Simulation summary

r2SCAN+D3(BJ) run on triclinic C6H6N2O2Te (space group P-1), at 1 gigapascals finished: unit cell dimension a = 4.812 angstrom, unit-cell parameter b = 5.894 angstrom, lattice parameter c = 12.91 angstrom, ρ = 2.446 g cm⁻³, average nearest-neighbor distance = 1.184 angstrom, shortest bond length from C to its first coordination sphere = 1.080 angstrom
HSE06+D3 run on orthorhombic carbon dioxide (space group Pbcn) finished: unit cell dimension a = 4.891 angstrom, unit-cell parameter b = 6.461 angstrom, lattice parameter c = 5.994 angstrom, ρ = 1.543 g cm⁻³, average nearest-neighbor distance = 1.162 angstrom; vs experimental value: CO2 (cubic, Pa-3): density 1.56 g/cm³ (194 K)
DFT-r2SCAN run on tetragonal Cs3MnCl5 (space group I4/mcm) finished: unit cell dimension a = 9.242 angstrom, lattice parameter c = 14.87 angstrom, ρ = 3.299 g cm⁻³, average nearest-neighbor distance = 2.863 angstrom; vs experimental value: a = 9.214, c = 14.908 Å (Cs3CoCl5 type), density 3.35 g/cm³ (Cs3CoCl5 type, directly measured)
DFT-r2SCAN run on orthorhombic RuSb (space group Pnma) finished: unit cell dimension a = 5.875 angstrom, unit-cell parameter b = 3.822 angstrom, lattice parameter c = 6.593 angstrom, ρ = 9.998 g cm⁻³, average nearest-neighbor distance = 2.620 angstrom, shortest bond length from Sb to its first coordination sphere = 2.620 angstrom; vs experimental value: a = 5.961, b = 3.702, c = 6.58 Å (diffraction, on the paper's own axes)
DFT-r2SCAN run on Si7C (space group Pm) finished: unit cell dimension a = 6.035 angstrom, unit-cell parameter b = 3.622 angstrom, lattice parameter c = 6.332 angstrom, ρ = 2.503 g cm⁻³, average nearest-neighbor distance = 2.136 angstrom, ∠(a, c) of the conventional cell = 90.40 °
DFT-r2SCAN run on YRuO3 (space group Pnma) finished: unit cell dimension a = 5.856 angstrom, unit-cell parameter b = 7.553 angstrom, lattice parameter c = 5.180 angstrom, ρ = 6.899 g cm⁻³, average nearest-neighbor distance = 2.082 angstrom; vs experimental value: a = 5.825, b = 7.554, c = 5.209 Å (300 K, synchrotron X-ray powder refinement, on the paper's own axes)
DFT-r2SCAN run on trigonal Zr2CuAsP (space group P3m1), at 7.5 gigapascals (remark: doubtful: the cell may not be fully relaxed) finished: unit cell dimension a = 3.818 angstrom, lattice parameter c = 13.01 angstrom, ρ = 7.116 g cm⁻³, average nearest-neighbor distance = 2.455 angstrom, shortest bond length from Cu to its first coordination sphere = 2.205 angstrom, d_max from Cu to its first coordination shell = 2.207 angstrom
DFT-r2SCAN run on cubic NaSrHfNbO6 (space group F-43m) finished: unit cell dimension a = 8.063 angstrom, ρ = 6.058 g cm⁻³, average nearest-neighbor distance = 2.160 angstrom, shortest bond length from Sr to its first coordination sphere = 2.851 angstrom, d_max from Sr to its first coordination shell = 2.851 angstrom
rev-vdW-DF2 run on monoclinic VTiNbS6 (space group Cm), -0.75% [010] uniaxial strain finished: unit cell dimension a = 17.05 angstrom, unit-cell parameter b = 3.253 angstrom, lattice parameter c = 6.230 angstrom, ρ = 3.875 g cm⁻³, average nearest-neighbor distance = 2.409 angstrom, shortest bond length from Ti to its first coordination sphere = 2.406 angstrom
HSE06+D3 run on monoclinic Te2PtS6 (space group C2/m), +0.75% [010] uniaxial strain finished: unit cell dimension a = 11.94 angstrom, unit-cell parameter b = 3.609 angstrom, lattice parameter c = 11.14 angstrom, ρ = 4.845 g cm⁻³, average nearest-neighbor distance = 2.429 angstrom, shortest bond length from Pt to its first coordination sphere = 2.351 angstrom
DFT-r2SCAN run on monoclinic Y6AsP4Bi (space group C2/m), +1.6% [001] uniaxial strain finished: unit cell dimension a = 7.103 angstrom, unit-cell parameter b = 12.31 angstrom, lattice parameter c = 7.233 angstrom, ρ = 5.258 g cm⁻³, average nearest-neighbor distance = 2.837 angstrom, shortest bond length from Y to its first coordination sphere = 2.795 angstrom
DFT-r2SCAN run on orthorhombic GeSiC3 (space group Imm2) finished: unit cell dimension a = 2.802 angstrom, unit-cell parameter b = 16.17 angstrom, lattice parameter c = 4.395 angstrom, ρ = 4.561 g cm⁻³, average nearest-neighbor distance = 1.737 angstrom, shortest bond length from Si to its first coordination sphere = 1.842 angstrom
DFT-r2SCAN run on tetragonal Ta8Ru3Zn (space group P4/mmm) finished: unit cell dimension a = 3.210 angstrom, lattice parameter c = 19.21 angstrom, ρ = 15.24 g cm⁻³, average nearest-neighbor distance = 2.754 angstrom, shortest bond length from Ta to its first coordination sphere = 2.727 angstrom, d_max from Ta to its first coordination shell = 3.270 angstrom
DFT-r2SCAN run on Pd2CuIn (space group P4/mmm), -1% biaxial strain in the (110) plane finished: unit cell dimension a = 4.063 angstrom, lattice parameter c = 3.658 angstrom, ρ = 10.76 g cm⁻³, average nearest-neighbor distance = 2.733 angstrom, shortest bond length from Pd to its first coordination sphere = 2.733 angstrom, d_max from Pd to its first coordination shell = 2.902 angstrom
DFT-r2SCAN run on hexagonal molybdenum phosphide (space group P63/mmc), +1% isotropic strain within the (0001) plane finished: unit cell dimension a = 3.262 angstrom, lattice parameter c = 6.359 angstrom, ρ = 7.192 g cm⁻³, average nearest-neighbor distance = 2.465 angstrom, shortest bond length from Mo to its first coordination sphere = 2.465 angstrom, d_max from Mo to its first coordination shell = 2.465 angstrom; vs experimental value: unstrained MoP (P-6m2): density 7.34 g/cm³
DFT-HSE06 run on orthorhombic La3NbO7 (space group Cmcm), +0.8% [010] uniaxial strain finished: unit cell dimension a = 11.10 angstrom, unit-cell parameter b = 7.633 angstrom, lattice parameter c = 7.761 angstrom, ρ = 6.281 g cm⁻³, average nearest-neighbor distance = 2.153 angstrom, shortest bond length from Nb to its first coordination sphere = 1.982 angstrom; vs experimental value: La3NbO7 (Cmcm): a = 11.176, b = 7.639, c = 7.761 Å (polycrystal, X-ray diffraction, on the paper's own axes)